First-principles data

Compound & Space group & System & Functional & Remark & Result & measured \\
\hline
Mg$_{2}$Cd$_{3}$Te$_{5}$ & R3m & under biaxial strain of -1% in the (10-10) plane & r²SCAN & - & elastic strain energy 1.270 meV atom⁻¹; half-trace of the in-plane stress tensor (compression negative) -0.592 GPa & - \\
CsZnAs & C2/m & P = 4 GPa & GGA-PBEsol & - & computed lowest direct bandgap 0.952 eV & - \\
Cs$_{2}$CaCd$_{2}$Se$_{4}$ & C2/m & under biaxial strain of -1% in the (010) plane & PET-OMAD-S (machine-learned potential) & - & average volume per atom 30.4 A^3/atom & - \\
inverse Heusler Co$_{2}$NiGa & - & - & HSEsol & doubtful: the cell is unstable against strain in DFT & longitudinal wave velocity of the polycrystalline aggregate 5.939 km/s; polycrystalline shear wave velocity 3.012 km/s; elastic Debye temperature θ$_{D}$ 447.0 K & - \\
Ir$_{2}$RhAl$_{3}$ & Cmmm & under biaxial strain of -2% in the (001) plane & r²SCAN & - & average volume per atom 13.2 A^3/atom & - \\
Zr$_{2}$AlC MAX phase & - & - & HSE & - & formation energy -0.80 eV per atom & - \\
Ta$_{4}$NbVN$_{6}$ & P-6 & - & MACE-MPA-0 (machine-learned potential) & - & elastic stiffness c44 80.42 GPa; Poisson's ratio from the Hill-averaged bulk and shear moduli 0.344; longitudinal wave velocity of the polycrystalline aggregate 5.449 km/s; polycrystalline shear wave velocity 2.661 km/s; elastic Debye temperature θ$_{D}$ 400.8 K & - \\
alpha-PbF$_{2}$ & - & - & DFT-LDA & - & average volume per atom 14.8 A^3/atom & volume 15.91 Å³/atom (diffraction) \\
Sr$_{2}$Zn$_{2}$O$_{2}$SeTe & P3m1 & - & r²SCAN & - & D$_{calc}$ 5.129 g/cm3; mean nearest-neighbour distance 2.203 angstrom; lattice constant a 4.107 angstrom; c-axis lattice parameter 12.07 angstrom; mean distance between the strontium site and the 3 closest atoms 2.452 angstrom & - \\
CsPdBr3 & C2/m & +4.5% biaxial strain in the (100) plane & GGA-PBEsol & - & computed band gap 1.26 eV & - \\
HfZrO$_{4}$ & P2/c & - & r²SCAN & - & elastic Debye temperature θ$_{D}$ 369.6 K & - \\
Ti3Ge & Pm-3n & - & HSE & - & average volume per atom 15.9 A^3/atom & - \\